DFT results

trigonal Hf₃NbS₈ (hafnium niobium sulfide) (P3̄m1); DFT (LDA); formation energy -1.6 eV per atom
rhombohedral InAlS₃ (indium aluminum sulfide) (R32); DFT-PBEsol; bulk modulus 91 GPa
orthorhombic RhPt₂Zn intermetallic (Cmmm), (001) in-plane biaxial strain of -3%; WC; density of states within about 0.2 eV of the Fermi level 0.803 states/eV per atom; mean Fermi velocity 4.721 10⁵ m/s
monoclinic Ba₂LaNbO₆ (barium lanthanum niobium oxide) (C2/m), uniaxial [010] strain of +1%; DFT-PBEsol; static dielectric constant 55; vs observed: unstrained Ba2LaNbO6 (C2/m): static permittivity 45 (Hakki-Coleman resonator)